Calculated properties

- h-BN (space group P63/mmc), -0.5% uniaxial strain along [11-20]: rev-vdW-DF2 calculated lowest direct bandgap 4.571 eV; vs lab value: BN (hexagonal (layered), P63/mmc): smallest direct gap 6.42 eV (film, 300 K, photocurrent excitation spectroscopy)
- AgCuIn2Se4 (silver copper indium selenide) (space group I-42m, No. 121): HSEsol calculated lowest direct bandgap 0.505 eV; vs lab value: AgCuIn2Se4 (alloy, I-42d): band gap 1.14 eV (film, optical absorption)
- K2CaCl4 (potassium calcium chloride) (space group C2/m, No. 12): GW (G0W0@r²SCAN) calculated lowest direct bandgap 8.170 eV
- ordered Ge0.5Si2.5N4 (space group F-43m, No. 216), external pressure of 4 GPa: evGW0@r²SCAN calculated lowest direct bandgap 5.249 eV